Calculated properties

Nb6PtGa in Pm-3 (on the lattice of Mo6PtGa) was studied in HISS+SOC, where its computed E_gap equals 0.00 eV.
silicon disulfide in Pna2_1, No. 33 ((001) biaxial strain, ε = +1.5%) was studied in HISS, where its computed smallest valence-to-conduction band gap at the same k-point equals 4.936 eV, its energy difference ΔE with respect to the unstrained lattice equals 2.143 meV per atom and its half-trace of the in-plane stress tensor (compression negative) equals 1.006 GPa.
Within LDA, ordered BaMgAl2.5Ga0.5 in C222, No. 21 is found to have a V/N of 23.6 A^3/atom.
Within LDA, Bi2OS2 in Cmc2_1, No. 36 is found to have a computed E_gap of 1.26 eV. Experimentally, Bi2OS2 (tetragonal layered, CeOBiS2 type, P4/nmm) has a band gap of 0.99 eV (powder, diffuse reflectance).
Within LDA, ordered NbSe0.5S1.5 in P-3m1, No. 164 is found to have a DOS within ~0.4 eV of EF of 0.540 states/eV per atom.
InCuHfSe3 in Cmcm was studied in HSE06, where its computed E_gap equals 0.71 eV.
Within PET-OMat-S (machine-learned potential), ilmenite-type lithium metaarsenate is found to have a V/N of 10.0 A^3/atom. In the lab, it shows a volume of 9.48 Å³/atom (diffraction).
Ru2O3 in C2/c was studied in HSE12s+SOC, where its computed E_gap equals 0.00 eV.
calcium titanium oxide (Ca2TiO4) in I4/mmm, No. 139 was studied in HSE06, where its computed E_gap equals 3.48 eV.
Within optB88-vdW, TaGe in I41/amd is found to have a DOS within ~0.2 eV of EF of 0.780 states/eV per atom and an average electron speed at the Fermi level of 4.457 10⁵ m/s.
Co4CdInGe4 in C2/m was studied in PBEsol, where its V/N equals 14.8 A^3/atom.
Within PBEsol, intermetallic SrRu2Ga3 in P6/mmm, No. 191 is found to have a c33 of 231.7 GPa, a c44 of 57.73 GPa, a Drude plasma energy ħω_p averaged over directions of 3.767 eV, an unscreened plasma energy in the basal plane of 2.595 eV, a bare c-axis plasma frequency ωp,c of 5.395 eV and a ρ × λ (directional average) of 16.65 10⁻¹⁶ Ω m².
Ni2TaPO7 in Cm was studied in PBEsol (remark: not the ground state), where its bulk modulus equals 128 GPa.
Within HSE06, palladium lead fluoride (PdPbF6) in R-3, No. 148 (remark: doubtful: it relaxed to a cell whose proportions differ from the given one's by over 8%) is found to have a computed E_gap of 3.65 eV.
ordered Mg0.25Hg0.75S in P3m1, No. 156 was studied in r2SCAN, where its conduction-band effective mass equals 0.07 m0.
Within r2SCAN, intermetallic NbIr in Cmcm, No. 63 is found to have a formation energy per atom of -0.58 eV/atom.